Simulation summary

| formula | space group | system | functional | volume [Å³ per atom] | measured |
|---|---|---|---|---|---|
| Mo-Al compound MoAl | No. 65 | - | DFT (r2SCAN) | 15.1 | - |
| Sb | Im-3m | - | MACE-MPA-0 (machine-learned potential) | 26.8 | Sb (R-3m): volume = 29.99 Å³/atom (78 K, diffraction) |
| TaNbVC2 | R3m | +0.75% uniaxial strain along [0001] | DFT (PBE) | 12.1 | - |
| CuMn2AsSe4 | No. 8 | (001) plane strained biaxially by +1% | DFT (PBEsol) | 22.7 | - |